We ran DFT-r2SCAN on HfTi5C3 [C2/m] and found that its volume is 14 Å³ per atom. We ran DFT-r2SCAN on RhCu8 [I4/mmm] and found that its density is 9.60 g/cm³, its energy above competing phases is 7 meV/atom, its cohesive energy is 4.06 eV/atom and its states at Fermi level is 0.39 per eV per atom. When Ti3N2 [R-3c] is calculated with r²SCAN+DMFT at 600 K with no U on the anions, the weight of the conductivity under 0.5 eV by DMFT, as a share of the bands' is 97 %, the daylight transmittance of a metal's 10 nm film by DMFT is 28 %, the solar absorptance of a flat surface by DMFT is 46.5 %, the absorption coefficient at 5000 nm by DMFT is 26.2 per μm, the reflectance at 5000 nm by DMFT is 84 % and the paramagnet's gap in DMFT's optics is 0.0 eV. We ran DFT-r2SCAN on LaIn3 [Pm-3m] (no spin) and found that its formation energy is -0.6 eV per atom. When LaIn3 (AuCu3 type, Pm-3m) is measured, the formation enthalpy is -209 kJ/mol (298 K, calorimetry). When ZrSeS [P21/m] is calculated with r²SCAN+rVV10, the volume is 24 Å³ per atom. When K3Ca2Cl7 [Cmc21] is calculated with DFT-r2SCAN, the formation energy is -2.5 eV per atom. We ran r²SCAN+U on ilmenite nickel titanium oxide [R-3] (temperature: 300, grain: 1) and found that its share of the heat-carrying phonons' scattering that is by four-phonon collisions at 300 K by the Boltzmann equation in r2SCAN+U is 4.0 % and its free path beyond which half of the heat is carried at 300 K by the Boltzmann equation in r2SCAN+U is 65.6 nm. We ran DFT-r2SCAN on C54-titanium disilicide and found that its ratio of the second-greatest to the greatest of the three principal plasma energies is 0.99, its share of sunlight that a flat surface absorbs is 46 %, its transmittance of daylight through a film 10 nm thick is 23 %, its plasmonic quality −ε1/ε2 at 633 nm is 0.00, its reflectance at 633 nm is 49 % and its contrast of the reflectance between polarisations at 633 nm is 1 points. When In3Te2 [R-3m] is calculated with the Boltzmann equation for a metal (on r²SCAN's electron-phonon coupling, with PBEsol's spin-orbit correction), the mean free path of electrons at 300 K in r2SCAN, with any correction for spin-orbit coupling is 7.4 nm, the phonon-limited resistivity at 300 K in r2SCAN, with any correction for spin-orbit coupling is 33.50 μΩ cm, the resistivity at 300 K of a square wire 8 nm wide in r2SCAN, with any correction for spin-orbit coupling is 48.7 μΩ cm, the Drude lifetime of the electrons at 300 K in r2SCAN, with any correction for spin-orbit coupling is 7.9 fs, the ratio of the highest to the lowest resistivity by direction in r2SCAN, with any correction for spin-orbit coupling is 1.90 and the phonon-limited resistivity at 300 K along the best direction in r2SCAN, with any correction for spin-orbit coupling is 28.22 μΩ cm. When Be2Sn2As3P [C2] is calculated with harmonic phonons in HSE06 (as a correction to r²SCAN's), the mean phonon frequency by HSE06 is 260 cm⁻¹, the zero-point energy by HSE06 is 48.3 meV per atom, the lowest phonon among the waves that double the cell (negative if imaginary) by HSE06 is 63 cm⁻¹, the top of the phonon spectrum by HSE06 is 570 cm⁻¹, the mean force constant of Sn by HSE06 is 190 N/m and the mean frequency of Sn's vibrations by HSE06 is 144 cm⁻¹. We ran r²SCAN with independent particles and HSE06's gap, where absorption reaches 1 per μm on CaMnO3 [Pnma] and found that its photon energy at which absorption reaches 1 per μm is 2.64 eV. When rubidium difluoroiodate [Pca21] is calculated with DFT-HSE06, the calculated least direct gap is 5.56 eV. We ran DFT-r2SCAN on HfIn [P4/mmm] (species: In) and found that its energy to give off solid In is 0.36 eV per In atom and its mass that the first step gives off as In is 15.7 %. We ran r²SCAN+rVV10 on AgAsSe2 [R-3m] and found that its volume is 21 Å³ per atom. When it is measured, the volume is 22.54 Å³/atom (diffraction). When Y3GePo2 [P-3m1] is calculated with the Boltzmann equation for a metal (on r²SCAN's electron-phonon coupling, with PBEsol's spin-orbit correction), the mean free path of electrons at 300 K in r2SCAN, with any correction for spin-orbit coupling is 6.4 nm, the phonon-limited resistivity at 300 K in r2SCAN, with any correction for spin-orbit coupling is 40.33 μΩ cm, the resistivity at 300 K of a square wire 8 nm wide in r2SCAN, with any correction for spin-orbit coupling is 73.9 μΩ cm, the Drude lifetime of the electrons at 300 K in r2SCAN, with any correction for spin-orbit coupling is 9.8 fs, the ratio of the highest to the lowest resistivity by direction in r2SCAN, with any correction for spin-orbit coupling is 1.02 and the phonon-limited resistivity at 300 K along the best direction in r2SCAN, with any correction for spin-orbit coupling is 39.71 μΩ cm. We ran Boltzmann equation in the hybrid HSE06 on Ba3In2P4 [C2/c] and found that its share of the lattice thermal conductivity that is tunnelling between modes at 300 K by the Boltzmann equation in HSE06 is 10.72 %, its ratio of the best direction's lattice thermal conductivity to the worst's at 300 K by the Boltzmann equation in HSE06 is 1.22, its lattice thermal conductivity in HSE06 at 300 K in the worst direction is 1.12 W/(m K), its mean width of the phonons, as a share of their frequency, at 300 K by the Boltzmann equation in HSE06 is 2.32 % and its mean lattice thermal conductivity at 300 K by the Boltzmann equation in HSE06 is 1.26 W/(m K). We ran DFT-r2SCAN on Th2OsBr2 [R-3m] and found that its ratio of the second-greatest to the greatest of the three principal plasma energies is 1, its share of sunlight that a flat surface absorbs is 64 %, its transmittance of daylight through a film 10 nm thick is 47 %, its plasmonic quality −ε1/ε2 at 633 nm is 0.00, its reflectance at 633 nm is 29 % and its contrast of the reflectance between polarisations at 633 nm is 7 points. We ran r²SCAN, of the electrons alone, at long wavelengths on InSiSe3 [R-3] and found that its birefringence is 0.557 and its refractive index is 2.764. When Mg3VO4 [I4/mmm] is calculated with r²SCAN+U, the volume is 10 Å³ per atom. When Sr3Sb2Te2S4 [R-3m] is calculated with HSE06, with r²SCAN's spin-orbit correction, the calculated band gap in the photodiode is 1.05 eV. We ran DFT-r2SCAN on Ti6Sn2O [I4/mmm] and found that its magnetic moment is 0.0 μB per atom. We ran DFT-r2SCAN on Sr3AlO4F [I4/mcm] and found that its lattice thermal conductivity in its best direction at 300 K by the Boltzmann equation in r2SCAN is 1.94 W/(m K). We ran DFT-r2SCAN on the (103) surface of Y2Si3 [Imm2] and found that its surface energy is 0.9 J/m². When Ra2CrNbO6 [P63/mmc] is calculated with Boltzmann equation in r²SCAN+U, the share of the lattice thermal conductivity that is tunnelling between modes at 300 K by the Boltzmann equation in r2SCAN+U is 10.87 % and the mean width of the phonons, as a share of their frequency, at 300 K by the Boltzmann equation in r2SCAN+U is 1.82 %. When ZrCuSiAs-type LaMnAsO is calculated with DFT-r2SCAN, the formation energy is -2.2 eV per atom. When bilayer perovskite Sr3Rh2O7 is calculated with r²SCAN, for the best-conducting or the mean polarisation, the energy of the lowest plasmon for the best-conducting or the mean polarisation is 0.80 eV. When Ti2GaC MAX phase is calculated with DFT-r2SCAN, the formation energy is -0.9 eV per atom. When Zr2CoCuSn2 [P3m1] is calculated with DFT-r2SCAN, the largest atomic moment is 0.75 μB, the magnetisation is 0.00 T, the size of the spin polarisation at Fermi level is 0.00 % and the lead of parallel spins over the best other order is -7 meV per magnetic atom. We ran DFT-r2SCAN on the (011) surface of Sr4SnN4 [P-1] and found that its surface energy is 0.9 J/m². When wurtzite-stannite Cu2CdGeS4 [Pmn21] is calculated with r²SCAN+rVV10, the lattice thermal conductivity in its best direction at 300 K by the Boltzmann equation in r2SCAN is 4.93 W/(m K). When FeCoSi [Pnma] is calculated with DFT-r2SCAN, the magnetic moment is 1.1 μB per atom. When Ba3InN [C2/m] is calculated with DFT-r2SCAN, the volume is 36 Å³ per atom.